PBE+D3(BJ) run on SnZnO2 in No. 99 finished: ΔH_f = -1.13 eV atom⁻¹
non-SCC DFTB+LJ (tight binding) run on molybdenum disulfide (MoS2), atomically thin sheet, isotropic in-plane strain of -1.2% finished: calculated smallest direct gap = 1.792 eV
rev-vdW-DF2 run on Hf2TiS3Se3 in No. 8, +1.5% (001) biaxial strain finished: strain energy per atom = 4.392 meV per atom, avg. in-plane stress (+ = tension) = 2.155 GPa
DFT-PBE run on TiRuO4 in No. 113, uniaxial strain ∥ [001]: -1% finished: atomic volume = 10.6 Å^3/atom
DFT-PBEsol run on Co2Pt3PdSi3 in No. 38, uniaxial strain ∥ [100]: +1.5% finished: N(E) within ~0.2 eV of E_F = 0.707 states/eV per atom, spin polarization near the Fermi level = -69.10 %, largest on-site spin moment = 1.035 μ_B, strain energy per atom = 0.680 meV per atom, σ_uniaxial (tensile > 0) = 1.111 GPa
PET-MAD-S 1.6 (machine-learned potential) run on Sr2Y2CP2 in No. 187, uniaxial strain ∥ [1-100]: +3% finished: atomic volume = 27.4 Å^3/atom
DFT-r2SCAN run on InPO4 in Pnma, +2.4% uniaxial strain along [010] finished: a = 8.866 Å, lattice parameter b = 7.093 Å, c-axis lattice parameter = 4.802 Å, ρ = 4.614 g/cm3, average nearest-neighbour interatomic distance = 1.621 Å, minimum first-shell distance around In = 2.057 Å [measured: unstrained InPO4 (orthorhombic, Cmcm): density 4.91 g/cm³ (calculated from lattice parameters)]
DFT-PBEsol run on Li2RhGa in F-43m, -1.5% biaxial strain in the (001) plane finished: N(E) within ~0.2 eV of E_F = 0.325 states/eV per atom, average Fermi velocity = 7.780 10⁵ m/s, avg. in-plane stress (+ = tension) = -1.462 GPa
DFT-PBE run on Sc5InN6 in No. 12 finished: calculated band gap E_g = 0.65 eV
Stillinger-Weber (force field) run on Cd6S4TeSe in No. 146 finished: K_0 = 56 GPa
SevenNet-0 (machine-learned potential) run on HfZrCSe in R3m finished: K_0 = 145 GPa
GFN1-xTB (tight binding) run on ordered Sn0.375Si0.125Ge0.5 in No. 215, +2.4% (001) biaxial strain finished: atomic volume = 27.1 Å^3/atom
MACE-MPA-0 (machine-learned potential) run on Nb2Se5 in No. 25 finished: lowest zone-center optical phonon frequency (negative if imaginary) = -57.41 1/cm
PET-OMat-S (machine-learned potential) run on ZrNbCN in Pmm2 finished: atomic volume = 12.2 Å^3/atom
DFT-r2SCAN run on VCoSi in No. 216 finished: atomic volume = 13.0 Å^3/atom [measured: VCoSi (Pnma): volume 12.23 Å³/atom (293 K, diffraction)]
DFT-PBEsol run on InGa3P3As in No. 8 finished: a = 13.10 Å, lattice parameter b = 3.956 Å, c-axis lattice parameter = 6.876 Å, ρ = 4.653 g/cm3, average nearest-neighbour interatomic distance = 2.384 Å, lattice angle β of the conventional cell = 99.91 deg
PBE0@PBE run on AlNbN2Br2 in No. 6, -0.5% (100) biaxial strain finished: calculated band gap E_g = 2.96 eV
DFT-PBE run on zinc-blende gallium nitride in No. 216, +2.25% uniaxial deformation along [001], cell otherwise fixed finished: lowest zone-center optical phonon frequency (negative if imaginary) = 494.2 1/cm, average ε_∞ = 6.337, isotropically averaged refractive index n(λ → ∞) = 2.517 [measured: unstrained GaN (zinc blende, F-43m): electronic permittivity 5.35 (single crystal, 300 K), refractive index 2.3 (infrared)]
DFT-PBE run on Pt2Ni2SiGe3 in No. 6 finished: ΔH_f = -0.42 eV atom⁻¹
DFT-PBEsol run on CuAl3 in C2/m finished: lowest zone-center optical phonon frequency (negative if imaginary) = 102.8 1/cm
PET-OMat-S (machine-learned potential) run on In2AlGaN4 in No. 6 finished: ΔH_f = -0.42 eV atom⁻¹
r2SCAN+SOC run on L12 PdCu3 in No. 221, ε_biax = +2% in the (111) plane, all other strains zero finished: calculated band gap E_g = 0.00 eV [measured: unstrained PdCu3 (Fm-3m): band gap 0 eV (a metal, no gap)]
DFT-r2SCAN run on NiAs-type TiTe in P63/mmc (remark: doubtful) finished: average Fermi velocity = 2.104 10⁵ m/s
mBJ run on Mg2TiSiO6 in No. 148, R-3 atomic arrangement with 100% mixed pairs finished: electron effective mass = 3.71 m₀